Simulation summary

MACE-MPA-0 (machine-learned potential) run on ZnIn2SiO6 [P-6m2, no. 187] (remark: without LO-TO splitting) finished: top optical phonon = 983 cm-1
DFT-PBE run on AuCuSn2 [P-3m1, no. 164] (remark: without LO-TO splitting) finished: top optical phonon = 193 cm-1
PET-OMAD-S (machine-learned potential) run on Cu4S3Se [P3m1, no. 156] (remark: without LO-TO splitting) finished: top optical phonon = 332 cm-1
vdW-DF-C09 run on A15 Ti3Au (remark: without LO-TO splitting) finished: top optical phonon = 311 cm-1
DFT-PBEsol run on SnZrO3 [R3m, no. 160] (remark: without LO-TO splitting) finished: top optical phonon = 584 cm-1
SevenNet-l3i5 (machine-learned potential) run on WC-type NbN, +0.75% biaxial strain in the (11-20) plane (remark: without LO-TO splitting) finished: top optical phonon = 526 cm-1
PET-OMat-S+D3(BJ) (machine-learned potential) run on ScAgBr4 [P2/m, no. 10] (remark: without LO-TO splitting) finished: top optical phonon = 262 cm-1
DFT-PBEsol run on Pb2TiNbO6 [P4/mmm, no. 123] (remark: without LO-TO splitting) finished: top optical phonon = 636 cm-1
EAM (force field) run on Fe5Ni3 [Cmmm] (remark: doubtful: it relaxed to a cell whose proportions differ from the given one's by over 8%; without LO-TO splitting) finished: top optical phonon = 310 cm-1
PET-OMat-S (machine-learned potential) run on SrCaCr2O5 [Pmmm, no. 47] (remark: not the ground state; without LO-TO splitting) finished: top optical phonon = 848 cm-1
DFT-PBE run on SnSe2, sheet, +2.4% biaxial strain in its plane (remark: without LO-TO splitting) finished: top optical phonon = 238 cm-1
PET-MAD-S 1.6 (machine-learned potential) run on Ge7S2Se5 [Immm] (remark: without LO-TO splitting) finished: top optical phonon = 229 cm-1
GFN1-xTB (tight binding) run on Sn2Si3Ge5 [R3m, no. 160] (remark: without LO-TO splitting) finished: top optical phonon = 348 cm-1
PET-OMat-S (machine-learned potential) run on Sc2InY2N5 [R-3m, no. 166] (remark: without LO-TO splitting) finished: top optical phonon = 584 cm-1
DFT-PBEsol run on Li2FeCoO4 [C2/m, no. 12] (remark: without LO-TO splitting) finished: top optical phonon = 556 cm-1
DFT-PBEsol run on Ba2TiPbO6 [I4/m, no. 87], on the lattice of Ba2ZrPbO6 (remark: without LO-TO splitting) finished: top optical phonon = 640 cm-1
GFN1-xTB (tight binding) run on wurtzite GaN [P63mc, no. 186], +3% biaxial strain in the (11-20) plane, other dimensions held (remark: without LO-TO splitting) finished: top optical phonon = 417 cm-1; vs expt.: unstrained GaN (P63mc): highest zone-centre phonon 692 cm⁻¹ (300 K, inelastic x-ray scattering)
PET-OMat-S (machine-learned potential) run on AgNi3Al4 [P4/mmm, no. 123] (remark: without LO-TO splitting) finished: top optical phonon = 352 cm-1
DFT-PBEsol run on defect chalcopyrite HgGa2Se4 [I-4, no. 82], -0.75% uniaxial strain along [001] (remark: without LO-TO splitting) finished: top optical phonon = 254 cm-1
PBE+D3(BJ) run on NbOI2 [C2], -1% uniaxial strain along [001] (remark: without LO-TO splitting) finished: top optical phonon = 423 cm-1; vs expt.: unstrained NbOI2 (C2): highest zone-centre phonon 612 cm⁻¹ (Raman)
PET-OMat-S (machine-learned potential) run on ZrC [P63/mmc, no. 194], at 10 GPa (remark: without LO-TO splitting) finished: top optical phonon = 625 cm-1
PET-OMat-S (machine-learned potential) run on Mn2Fe2CoNi3 [P4mm, no. 99] (remark: without LO-TO splitting) finished: top optical phonon = 274 cm-1
DFT-PBEsol run on Ca3BaO [Pm-3m] (remark: without LO-TO splitting) finished: top optical phonon = 215 cm-1
DFT (LDA) run on ceria (CeO2) [Fm-3m, no. 225] (remark: without LO-TO splitting) finished: top optical phonon = 446 cm-1; vs expt.: highest zone-centre phonon 465 cm⁻¹ (fluorite)